Simulation summary

Q: What does PET-MAD-S 1.6 (machine-learned potential) give for Ca3Sn2O7 in I4/mmm (remark: without LO-TO splitting)?
A: The highest Γ-point phonon frequency is 774 1/cm.

Task: estimate the DFT-LDA result for Na2InNiF8 in P2/m (using the Ag2InNiF8 cell parameters).
Answer: magnetization M 0.08 μB/atom

Task: estimate the GGA-PBEsol result for HfZr2VN4 in Cm.
Answer: formation energy per atom -1.69 eV/atom

Task: estimate the GGA-PBEsol result for Co2PdCu2 in C2/m (↑↑↓) (remark: doubtful).
Answer: energy referenced to the solution from a parallel initial spin alignment 139.8 meV per Co atom

Q: What does DFT-LDA give for HfTi2Cr2N5 in R3m (+1.6% biaxial strain in the (0001) plane)?
A: The density of states N(E) averaged over approximately EF ± 0.2 eV is 0.431 states/eV per atom, the degree of spin polarisation around EF is 12.05 % and the maximum local spin moment is 2.466 μB.

Task: estimate the r²SCAN result for RuNi5Cu2 in P-6m2 (at 10 GPa).
Answer: mean atomic volume 10.9 A^3/atom

Q: What does TASK give for Fe2P2O7 in C2/m (uniaxial [010] strain of +0.5%)?
A: The magnetization M is 0.73 μB/atom.

Q: What does r²SCAN give for δ-Al3Ni2 in P-3m1 (+3% [1-100]/[11-20] shear strain)?
A: The density of states N(E) averaged over approximately EF ± 0.2 eV is 0.239 states/eV per atom, the E(ε) − E(0) is 3.373 meV atom⁻¹ and the shear stress τ is 2.717 GPa.

Task: estimate the GGA-PBEsol result for Mn7Fe in I4/mmm.
Answer: formation energy per atom -0.01 eV/atom

Q: What does GGA-PBEsol give for HfMo5 in Cmmm (using the VMo5 cell parameters)?
A: The density of states N(E) averaged over approximately EF ± 0.2 eV is 0.449 states/eV per atom, the Hill-averaged shear modulus GH is 130.0 GPa, the VRH Young's modulus is 343.5 GPa, the isotropic Poisson ratio (VRH) is 0.321, the vL (polycrystal) is 6.354 km/s and the polycrystalline transverse sound velocity is 3.263 km/s.

Task: estimate the r²SCAN result for FeIn2S4 in I-4 (-0.5% biaxial strain in the (110) plane).
Answer: magnetization M 0.57 μB/atom

Q: What does optB88-vdW give for CS2 in P42/mnm?
A: The mean atomic volume is 26.0 A^3/atom.

Q: What does GGA-PBEsol give for a 2D slab of As2Se3 (both in-plane lattice constants changed by +2.4%)?
A: The CBM depth below vacuum is 4.76 eV.

Task: estimate the r²SCAN result for CdHg2ZnS4 in P3m1.
Answer: B0 62 GPa

Task: estimate the MACE-MPA-0 (machine-learned potential) result for InGa2S4 in Pm (remark: doubtful: it includes the strain energy of another functional's geometry).
Answer: formation energy per atom -0.50 eV/atom

Q: What does rVV10 give for C20H17N3O3 in P1 (at 4 GPa) (remark: doubtful: the cell isn't fully relaxed)?
A: The average electron effective mass is 5.46 m_0.

Task: estimate the GGA-PBEsol result for CdS in R3m.
Answer: calculated band gap 1.07 eV
Experimentally, CdS (wurtzite, P63mc) has a band gap of 2.5 eV (bulk).

Task: estimate the HSE result for Ba2Li6In in P-3m1.
Answer: mean atomic volume 29.3 A^3/atom

Task: estimate the HSE result for TiCoPtAl in I-4m2 (remark: without LO-TO splitting).
Answer: highest Γ-point phonon frequency 363 1/cm

Task: estimate the r²SCAN+D3(BJ) result for HfSe2 in P63/mmc.
Answer: calculated direct band gap 1.088 eV
Measurements on HfSe2 (1T, P-3m1) find a smallest direct gap of 2.02 eV (reflectivity).

Q: What does HSE06+D3 give for C14H24Ge2 in C2/m?
A: The mean atomic volume is 10.0 A^3/atom.

Q: What does r²SCAN give for Pt5CuAl4 in P4/mmm (using the Ni5CuAl4 cell parameters)?
A: The density of states N(E) averaged over approximately EF ± 0.2 eV is 0.311 states/eV per atom, the C11 is 474.4 GPa, the C12 is 508.5 GPa, the C13 is 494.6 GPa, the C33 is 473.8 GPa and the C44 is 209.6 GPa.

Task: estimate the DFT-LDA result for Sr3Al in P4/mmm (remark: without LO-TO splitting).
Answer: highest Γ-point phonon frequency 192 1/cm

Task: estimate the GFN1-xTB (tight binding) result for Ga4AlInN6 in Cmmm (uniaxial [001] strain of -0.8%).
Answer: E(ε) − E(0) 0.477 meV atom⁻¹ and uniaxial stress (tension positive) -1.751 GPa

Task: estimate the PET-OMAD-S (machine-learned potential) result for Ba2In in P-62m.
Answer: formation energy per atom -0.31 eV/atom

Q: What does PBE0 give for HfZrSnS6 in R-3 (using the HfTiSnS6 cell parameters)?
A: The calculated direct band gap is 2.660 eV.

Q: What does r²SCAN give for Rh5RuAl6 in Cmmm?
A: The Debye temperature from elastic wave velocities is 555.0 K.

Task: estimate the vdW-DF2 result for K3Rb3H4Br2 in C2.
Answer: average electron effective mass 0.66 m_0

Task: estimate the PBEsol+SOC result for Fe5Sn in P-3m1.
Answer: density of states N(E) averaged over approximately EF ± 0.2 eV 0.798 states/eV per atom, maximum local spin moment 2.428 μB and maximum absolute site-resolved orbital moment m_orb 0.069 μB

Q: What does HSE give for Sn2Cd3S3Se2 in Imm2?
A: The mean atomic volume is 30.3 A^3/atom.

Task: estimate the GGA-PBEsol result for FeRh2S4 in P-1 (+1% uniaxial strain along [001]).
Answer: mean atomic volume 14.7 A^3/atom

Q: What does r²SCAN give for Cd2Hg2S2SeTe in Amm2?
A: The formation energy per atom is -0.44 eV/atom.